Simulation summary

crystal	symmetry	case	experiment	functional	remark	result
Sn6SSe2Te3	C2/m	-	-	DFT-PBEsol	-	energy of formation -0.36 eV per atom
Ti<sub>3</sub>NbO<sub>8</sub>	P2/m	-	-	GFN1-xTB (tight binding)	-	calculated band gap 0.00 eV
YSc<sub>2</sub>In<sub>3</sub>N<sub>6</sub>	C2/m	-	-	DFT-PBE	-	volume 13.0 Å³ per atom
ordered CdSe<sub>0.5</sub>Te<sub>0.5</sub>	R3m	+3% biaxial strain in the (0001) plane, other dimensions held	-	PET-OMat-S (machine-learned potential)	-	lowest optical phonon at the zone centre (negative if imaginary) 34.43 cm⁻¹
PbZnSeTe	R3m	-	-	PET-MAD-S 1.6 (machine-learned potential)	without LO-TO splitting	top optical phonon 178 cm⁻¹
LaBiAl<sub>2</sub>O<sub>6</sub>	I-42m	-0.5% uniaxial strain along [001]	-	DFT (r2SCAN)	-	mean transverse strain 0.159 %
Mn3Zn9B5	P-62m	-	-	DFT-PBE	-	largest spin moment on one atom 2.320 μB
CdPbO<sub>2</sub>	P4mm	-	-	GW (G0W0@PBE)	-	calculated band gap 2.33 eV
fcc Co	-	-	volume = 11.13 Å³/atom (291 K, diffraction)	optB88-vdW	-	volume 10.8 Å³ per atom
TiNbN<sub>2</sub>	P4/mmm	-2.4% biaxial strain in the (001) plane	-	PET-OMAD-S (machine-learned potential)	-	energy relative to the unstrained cell 24.68 meV/atom; mean in-plane stress, positive in tension -18.01 GPa
rhombohedral HfZrTiS6	No. 146	-	-	DFT (LDA)	doubtful: it includes the strain energy of another functional's geometry	energy of formation -1.61 eV per atom
MoSSe	P-6m2	+2% biaxial strain in the (0001) plane	-	PBE+D3(BJ)	doubtful	static permittivity 14.4
TaWGe<sub>2</sub>Si<sub>2</sub>	C2	-	-	RPBE	-	density of states within about 0.2 eV of the Fermi level 0.386 states/eV per atom
HfRuN<sub>2</sub>	P4/mmm	-	-	RPBE	-	energy of formation -0.38 eV per atom
AuIn	P4/mmm	+2% uniaxial strain along [001]	-	DFT-PBE	-	mean transverse strain -0.573 %
MgCdHF<sub>3</sub>	Cmcm	-	-	SevenNet-0 (machine-learned potential)	-	volume 13.6 Å³ per atom
LaMnZn<sub>2</sub>	P4/mmm	spins alternating (100) planes	-	PW91	-	net moment 0.00 μB per atom
ordered Ge<sub>0.5</sub>Si<sub>0.5</sub>O<sub>2</sub>	C222<sub>1</sub>	+1.2% shear strain between [010] and [100]	-	DFT-PBEsol	-	mean electron mass 0.54 electron masses
Rb<sub>2</sub>MnCoF<sub>6</sub>	P4/mmm	-	-	PBE+U	-	largest spin moment on one atom 4.670 μB
Cs<sub>2</sub>AgSbBr<sub>6</sub>	Fm-3m	on the lattice of Cs2AgSbI6	-	DFT-PBE	-	hole mass (harmonic mean over directions) 0.646 m_e
orthorhombic SrMnCr4O8	No. 44	-	-	PBE+U	-	volume 13.4 Å³ per atom
Na<sub>3</sub>AgNiO<sub>3</sub>	Cc	-	-	PBE+U	-	volume 15.4 Å³ per atom
ThCo<sub>2</sub>Ge<sub>2</sub>	P4/nmm	spins alternating (100) planes	-	DFT (r2SCAN)	-	density of states within about 0.2 eV of the Fermi level 0.676 states/eV per atom; energy relative to the ferromagnetic start 2.22 meV per Co atom
CaMg<sub>2</sub>Sb<sub>2</sub>	P-3m1	-	-	HSE06@PBE	-	calculated smallest direct gap 1.987 eV